First-principles data

1. BP [Fmm2]: optB88-vdW energy relative to the P63/mmc structure 8.92 meV/atom
2. L12 Pt3Sn, at 4 GPa: GGA-PBE lattice constant a 4.035 Å, density 17.80 g/cm³, mean distance to the nearest neighbour 2.853 Å, shortest distance from Pt to its first shell of neighbours 2.853 Å, longest distance from Pt to its first shell of neighbours 2.853 Å, change in volume -1.893 %; vs lab value: Pt3Sn (ordered Cu3Au type, Pm-3m) at ambient pressure: a = 3.993 Å
3. LiNbO3 [Pm-3m]: MACE-MPA-0 (machine-learned potential) bulk modulus 177 GPa; vs lab value: LiNbO3 (trigonal, R3c): bulk modulus 114.9 GPa (single crystal, 293 K, Hill average of single-crystal constants, adiabatic, resonance)
4. Zr3Mo3Bi2 [R32], -3% biaxial strain in the (0001) plane, other dimensions held: GGA-PBE mean distance to the nearest neighbour 2.728 Å, shortest distance from Bi to its first shell of neighbours 2.938 Å, longest distance from Bi to its first shell of neighbours 2.993 Å
5. HfSnSSe3, sheet, -1.5% biaxial strain in its plane: GGA-PBE energy relative to the unstrained cell 4.552 meV/atom, mean in-plane stress, positive in tension -1.195 N/m
6. AuCu3Sn4 [P2/m], +1% biaxial strain in the (001) plane: GGA-PBEsol longest distance from Au to its first shell of neighbours 2.816 Å, strain normal to the (001) plane -1.282 %
7. Sb2Te3 [R-3m], -2% biaxial strain in the (0001) plane: PET-MAD-S 1.6+D3(BJ) (machine-learned potential) (remark: without LO-TO splitting) highest zone-center phonon frequency 187 cm-1; vs lab value: unstrained Sb2Te3 (R-3m): highest zone-centre phonon 166.4 cm⁻¹ (Raman)
8. fcc Ir [Fm-3m]: GGA-PBE volume 14.5 Å³/atom; vs lab value: volume 14.15 Å³/atom (diffraction)
9. HfTa3Si4 [Pmm2], at 7.5 GPa: GGA-PBE longest distance from Hf to its first shell of neighbours 2.930 Å, change in volume -4.272 %
10. Co2Ir [I4/mmm], at 2.5 GPa: GGA-PBEsol net magnetic moment 0.00 μB/atom
11. TiZr2N3 [P-3m1]: optB88-vdW volume 11.4 Å³/atom
12. K2NiF4-type K2MnF4, -0.75% uniaxial strain along [110]: GGA-PBEsol lattice constant a 4.168 Å, lattice constant c 13.13 Å, density 3.046 g/cm³, mean distance to the nearest neighbour 2.224 Å, shortest distance from Mn to its first shell of neighbours 2.084 Å, longest distance from Mn to its first shell of neighbours 2.100 Å; vs lab value: unstrained K2MnF4 (K2NiF4 type, I4/mmm): density 3 g/cm³ (pycnometry); unstrained K2MnF4 (K2NiF4 type, tetragonal, I4/mmm): a = 4.19, c = 13.2 Å (X-ray powder diffraction)
13. LaGa3Te4 [I422]: r2SCAN+rVV10 density of states within about 0.2 eV of the Fermi level 0.363 states/eV per atom
14. Ca2LaGeP [P4mm]: WC volume 31.6 Å³/atom
15. GaAl2N3 [P3m1], +3% biaxial strain in the (0001) plane: GW (G₀W₀@LDA) theoretical band gap 3.84 eV; vs lab value: GaAl2N3 (alloy, P63mc): band gap 4.87 eV (film, optical transmittance and reflectance)
16. Ir3Ni2Ge2Si3 [Cmmm]: PET-OMat-S (machine-learned potential) (remark: doubtful: it includes the strain energy of another functional's geometry) formation energy -0.28 eV/atom
17. GeSiCSn [Pmm2]: r²SCAN lattice constant a 3.255 Å, lattice constant b 3.955 Å, lattice constant c 5.579 Å, density 5.351 g/cm³, mean distance to the nearest neighbour 2.118 Å
18. MgZn5O6 [R3], -2% biaxial strain in the (0001) plane: vdW-DF-cx hole mass (harmonic mean over directions) 0.605 m_e
19. Sc2InGaS6 [Cm]: DFT-LDA (remark: doubtful) mean electron effective mass 0.51 m_e
20. ScB2Sb3 [P-6m2]: DFT-LDA theoretical band gap 0.00 eV
21. CoNiPAs [Pmm2]: MACE-MPA-0 (machine-learned potential) formation energy -0.34 eV/atom
22. WMo3S8 [P-6m2], +2% biaxial strain in the (0001) plane, other dimensions held: PET-OMat-S+D3(BJ) (machine-learned potential) energy relative to the unstrained cell 11.45 meV/atom, mean in-plane stress, positive in tension 5.093 GPa
23. Nb2CuCo [P4/mmm], -1% uniaxial strain along [110]: GGA-PBE net magnetic moment 0.00 μB/atom
24. In4GaAl2P7 [R3m]: MACE-MPA-0+D3(BJ) (machine-learned potential) shear modulus (Hill average) 34.94 GPa, Young's modulus (Hill average) 91.74 GPa, elastic constant C11 136.0 GPa, elastic constant C12 58.11 GPa, elastic constant C13 49.22 GPa, elastic constant C33 149.6 GPa